First-principles data

According to PBEsol, Li2AgNbO4 in P-6m2 has an average volume per atom of 12.7 A^3/atom.

At the PET-OMat-S (machine-learned potential) level, orthorhombic La2Co3 in Cmce shows an average volume per atom of 19.1 A^3/atom. As measured, La2Co3 (Cmce) has a volume of 19.59 Å³/atom (diffraction).

At the PBE level, HfZrTi2Si4 in Pm shows an average volume per atom of 16.3 A^3/atom.

At the PET-OMAD-S (machine-learned potential) level, hexagonal Na3Sb in P63/mmc (+1.6% biaxial strain in the (0001) plane) shows an average volume per atom of 29.8 A^3/atom. Measurements on unstrained Na3Sb (P63/mmc) find a volume of 29.48 Å³/atom (diffraction).

According to PBE, RhCu in Cm has an average volume per atom of 13.2 A^3/atom.

According to PBEsol, rhombohedral PtAuZn2Ge2 in R3m has an average volume per atom of 17.9 A^3/atom.

According to GFN1-xTB (tight binding), orthorhombic TaW3S8 in Pmm2 (at a pressure of 8 GPa) has an average volume per atom of 15.3 A^3/atom.

At the PET-MAD-S 1.6 (machine-learned potential) level, Nb2V2CN3 in Imm2 (-3% uniaxial strain along [001]) shows an average volume per atom of 9.7 A^3/atom.

According to PET-MAD-S 1.6 (machine-learned potential), B2 cesium chloride (biaxially strained by -0.75% in the (111) plane) has an average volume per atom of 35.0 A^3/atom. In experiments on unstrained CsCl (Pm-3m), the volume is 34.84 Å³/atom (diffraction).

According to r2SCAN, bixbyite yttrium(III) oxide (biaxially strained by +2.4% in the (001) plane) has an average volume per atom of 15.3 A^3/atom. Experimentally, unstrained Y2O3 (Ia-3) has a volume of 14.87 Å³/atom (diffraction).

At the PBEsol level, Sc2InAlN4 in P2/m shows an average volume per atom of 10.8 A^3/atom.

At the PBEsol level, tetragonal Hf2TiN2O in I4/mmm (at a pressure of 16 GPa) shows an average volume per atom of 10.2 A^3/atom.

At the rev-vdW-DF2 level, rhombohedral GeBiGaTe4 in R3m shows an average volume per atom of 29.6 A^3/atom.

According to rev-vdW-DF2, trigonal Pb3Si3C4Ge2 in P3m1 has an average volume per atom of 17.8 A^3/atom.

At the PBEsol level, orthorhombic Ga3AlP4 in Amm2 shows an average volume per atom of 20.2 A^3/atom.

According to SevenNet-0 (machine-learned potential), PtNi7Ge7Si in Cm (-1.6% biaxial strain in the (001) plane) has an average volume per atom of 13.7 A^3/atom.